Computed values

crystal, space group, case, experiment, method, volume [Å³/atom]
Pb3SnO, Pm-3m, -, -, hybrid DFT (HSE06), 25
TiW2Sb, P42/mmc, -, -, BEEF-vdW, 17
MgPt2Si2, C2/m, -, -, WC, 17
AgAlSe2, P-4m2, under biaxial strain of -1.5% in the (001) plane, unstrained AgAlSe2 (I-42d): volume = 23.83 Å³/atom (diffraction), PBEsol+D3(BJ), 23